Computed values

DFT-r2SCAN run on MgPd2Cu in I4/mmm finished: cell parameter a = 4.242 Å, lattice parameter c = 12.63 Å
DFT-r2SCAN run on InAl3As2Sb2 in Cm finished: cell parameter a = 15.71 Å, unit-cell edge length b = 4.266 Å, lattice parameter c = 7.355 Å, crystallographic density Dx = 4.466 g/cm3, mean nearest-neighbor separation = 2.544 Å, conventional unit cell angle β = 117.3 °
DFT-r2SCAN run on InGaP2 in P-4m2 (remark: doubtful: the cell may not be fully relaxed) finished: cell parameter a = 3.988 Å, lattice parameter c = 17.16 Å
DFT-r2SCAN run on BiInSb2Te6, Br substituting for Te (next to 1 In and 2 Sb) in a sheet, 1 in 12 finished: cell parameter a = 4.323 Å, unit-cell edge length b = 7.524 Å, z_max − z_min of the atomic positions = 7.350 Å, mean dopant–neighbour distance over the 3 closest atoms = 3.053 Å, relative change in area per atom = 1.105 %
DFT-r2SCAN run on Zr2Ta2MoC5 in Imm2, Se at the C position (site 2 of 5), 1 in every 15 substituted finished: cell parameter a = 3.236 Å, unit-cell edge length b = 4.622 Å, lattice parameter c = 16.24 Å, mean dopant–neighbour distance over the 6 closest atoms = 2.574 Å, change in average atomic volume = 4.408 %
DFT-r2SCAN run on SrMgCu2 in P63/mmc finished: cell parameter a = 4.466 Å, lattice parameter c = 10.63 Å
r2SCAN+rVV10 run on NiRe2O8 in P-3m1 finished: cell parameter a = 5.643 Å, lattice parameter c = 5.979 Å, crystallographic density Dx = 5.631 g/cm3, mean nearest-neighbor separation = 1.747 Å, average spacing between adjacent layers = 5.979 Å [measured: a = 5.672 Å (single crystal, 295 K, single-crystal X-ray diffraction)]
DFT-r2SCAN run on TiMnFe4 in F-43m, Nb at the Ti position, 1 in every 4 substituted (remark: doubtful) finished: cell parameter a = 6.780 Å, mean dopant–neighbour distance over the 16 closest atoms = 2.849 Å, change in average atomic volume = 0.769 %
DFT-r2SCAN run on Mg5PdAg4 in P4/mmm finished: cell parameter a = 3.255 Å, lattice parameter c = 16.55 Å, crystallographic density Dx = 6.244 g/cm3, mean nearest-neighbor separation = 2.824 Å, shortest interatomic distance = 2.755 Å
DFT-r2SCAN run on TaIrCoAl in R3m, Cd at the Al position, 1 in every 8 substituted finished: cell parameter a = 4.338 Å, lattice parameter c = 10.64 Å, mean dopant–neighbour distance over the 8 closest atoms = 2.729 Å, change in average atomic volume = 0.980 %
DFT-HSE06 run on delafossite ScCuO2 in R-3m, Bi at the Cu position, 1 in every 7 substituted finished: cell parameter a = 3.215 Å, lattice parameter c = 17.58 Å, mean dopant–neighbour distance over the 2 closest atoms = 2.239 Å, change in average atomic volume = 2.595 %
DFT-PBEsol run on Zr2Ti3CrN6 in Amm2 finished: cell parameter a = 4.347 Å, unit-cell edge length b = 4.348 Å, lattice parameter c = 12.92 Å
DFT-r2SCAN run on HfWZn4 in F-43m finished: cell parameter a = 7.065 Å
DFT-PBEsol run on rock-salt NbC, Fe at the Nb position, 1 in every 27 substituted finished: cell parameter a = 4.442 Å, mean dopant–neighbour distance over the 6 closest atoms = 2.191 Å, change in average atomic volume = -0.561 %
DFT-HSE06 run on BeZnS2 in Pmn21 finished: cell parameter a = 3.615 Å, unit-cell edge length b = 7.291 Å, lattice parameter c = 5.132 Å, crystallographic density Dx = 3.401 g/cm3, mean nearest-neighbor separation = 2.153 Å, shortest interatomic distance = 2.091 Å
DFT-r2SCAN run on B4PAs2Sb in Pmm2, N at the P position, 1 in every 8 substituted finished: cell parameter a = 3.398 Å, unit-cell edge length b = 3.399 Å, lattice parameter c = 9.671 Å, mean dopant–neighbour distance over the 4 closest atoms = 1.737 Å, change in average atomic volume = -1.488 %
DFT-r2SCAN run on Ru2Rh3CoAl6 in Fmmm, Ga at the Al position (next to 4 Rh and 4 Ru), 1 in every 12 substituted finished: cell parameter a = 5.921 Å, unit-cell edge length b = 5.922 Å, lattice parameter c = 17.70 Å, mean dopant–neighbour distance over the 8 closest atoms = 2.576 Å, change in average atomic volume = 0.160 %
r2SCAN+rVV10 run on W4STe7 in P3m1, As at the Te position (site 1 of 7), 1 in every 28 substituted finished: cell parameter a = 3.482 Å, lattice parameter c = 27.92 Å, mean dopant–neighbour distance over the 3 closest atoms = 2.535 Å, change in average atomic volume = -0.652 %
DFT-HSE06 run on ScSe2, Ti at the Sc position in a sheet, 1 in every 12 substituted finished: cell parameter a = 3.853 Å, unit-cell edge length b = 7.051 Å, z_max − z_min of the atomic positions = 3.411 Å, mean dopant–neighbour distance over the 6 closest atoms = 2.574 Å, relative change in area per atom = -1.180 %
DFT-r2SCAN run on chalcopyrite CuBS2, In at the B position, 1 in every 8 substituted finished: cell parameter a = 5.042 Å, lattice parameter c = 9.356 Å, mean dopant–neighbour distance over the 4 closest atoms = 2.395 Å, change in average atomic volume = 5.641 %
DFT-r2SCAN run on Bi2S3O12 in C2/c, Ge at the Bi position, 1 in every 4 substituted finished: cell parameter a = 17.32 Å, unit-cell edge length b = 6.775 Å, lattice parameter c = 8.427 Å, change in average atomic volume = -0.857 %
DFT-r2SCAN run on La2Rh3ZnSi4 in P-4m2 finished: cell parameter a = 4.228 Å, lattice parameter c = 9.980 Å
DFT-r2SCAN run on V3W in P4/mmm finished: cell parameter a = 4.283 Å, lattice parameter c = 3.033 Å
DFT-r2SCAN run on Sc3Ga3Al2N8 in Cmm2, Cd substituting for Al (site 2 of 2), 1 in 4 finished: cell parameter a = 6.552 Å, unit-cell edge length b = 6.595 Å, lattice parameter c = 9.294 Å, mean dopant–neighbour distance over the 4 closest atoms = 2.215 Å, change in average atomic volume = 2.701 %
DFT-r2SCAN run on Sc6Cu2O in P21/c finished: cell parameter a = 6.020 Å, unit-cell edge length b = 6.214 Å, lattice parameter c = 10.58 Å
DFT-r2SCAN run on KTlAu2Te2 in P-3m1 finished: cell parameter a = 4.704 Å, lattice parameter c = 9.658 Å
DFT-r2SCAN run on α-NiMoO4, Ga at the Ni position (site 1 of 2), 1 in every 4 substituted finished: cell parameter a = 9.527 Å, unit-cell edge length b = 8.683 Å, lattice parameter c = 7.686 Å, mean dopant–neighbour distance over the 6 closest atoms = 1.981 Å, change in average atomic volume = -0.372 %
DFT-r2SCAN run on W2MoN3 in P1 finished: cell parameter a = 4.941 Å, unit-cell edge length b = 4.941 Å, lattice parameter c = 6.432 Å
DFT-r2SCAN run on TaW5Mo4 in P4/mmm finished: cell parameter a = 3.169 Å, lattice parameter c = 15.91 Å
DFT-r2SCAN run on FeAl6 in Cmcm, Sb at the Fe position, 1 in every 4 substituted finished: cell parameter a = 7.596 Å, unit-cell edge length b = 6.631 Å, lattice parameter c = 8.732 Å, mean dopant–neighbour distance over the 10 closest atoms = 2.882 Å, change in average atomic volume = 7.454 %
DFT-r2SCAN run on LaNiIn in P31m finished: cell parameter a = 7.601 Å, lattice parameter c = 4.021 Å
DFT-PBEsol run on Ru2Co5Ni3 in P3m1, Fe substituting for Co (next to 9 Co and 3 Ru), 20% Fe finished: cell parameter a = 2.535 Å, lattice parameter c = 19.92 Å, mean dopant–neighbour distance over the 12 closest atoms = 2.487 Å, change in average atomic volume = -0.259 %